First-principles data

Task: estimate the DFT-PBE result for monoclinic Al$_2$Mg$_3$N$_4$ (C2/c, monoclinic) ((100)-plane biaxial strain: +3%, cell clamped out of plane) (remark: doubtful).
Answer: hole mass (harmonic mean over directions) 0.659 m_e

Q: What does rev-vdW-DF2 give for SnSb2Te4 (R-3m) (-0.8% biaxial strain in the (0001) plane)?
A: The lattice constant a is 4.331 Å, the lattice constant c is 41.90 Å, the density is 6.387 g/cm³, the mean distance to the nearest neighbour is 3.075 Å, the shortest distance from Te to its first shell of neighbours is 3.021 Å and the longest distance from Te to its first shell of neighbours is 3.195 Å.
Experiment gives unstrained SnSb2Te4 (R-3m) a = 4.296, c = 41.542 Å (powder X-ray diffraction at room temperature). Experiment gives unstrained SnSb2Te4 (trigonal, R-3m) a density of 6.493 g/cm³ (calculated from lattice parameters).

Task: estimate the WC result for wurtzite SiC.
Answer: hole mass (harmonic mean over directions) 0.727 m_e
Measurements on SiC (α, P63mc) find a hole mass of 1 m_e (weighted average).

Task: estimate the GLLB-SC result for HfGeSi2O8 (Imm2) (+1% biaxial strain in the (001) plane).
Answer: mean electron effective mass 0.42 electron masses

Task: estimate the DFT-PBE result for B11 CuTi (-1.6% axial strain in the [100] direction).
Answer: density of states within about 0.2 eV of the Fermi level 0.623 states/eV per atom, mean Fermi velocity 3.820 10⁵ m/s, energy relative to the unstrained cell 1.455 meV/atom and uniaxial stress, positive in tension -1.660 GPa

Task: estimate the DFT (LDA) result for NaCl-type AgCl (+1.5% axial strain in the [110] direction).
Answer: energy relative to the unstrained cell 0.169 meV/atom and uniaxial stress, positive in tension 0.190 GPa

Task: estimate the PET-MAD-S 1.6 (machine-learned potential) result for C11b Ni$_2$Ta (under 15 GPa) (remark: without LO-TO splitting).
Answer: highest zone-center phonon frequency 292 cm⁻¹

Q: What does SevenNet-l3i5 (machine-learned potential) give for hexagonal RhLi (P$\bar{6}$m2, hexagonal) ((0001)-plane biaxial strain: -3%, cell clamped out of plane)?
A: The energy relative to the unstrained cell is 34.68 meV/atom and the mean in-plane stress, positive in tension is -15.24 GPa.